compound	space group	system	functional	remark	highest zone-center phonon [cm⁻¹]	experimental value
wurtzite indium monoarsenide	P63mc	biaxial ε∥ = -4.5%, (0001) plane	PET-OMAD-S (machine-learned potential)	without LO-TO splitting	226	InAs (P63mc): highest zone-centre phonon 217.2 cm⁻¹ (nanostructure, 78 K, Raman scattering)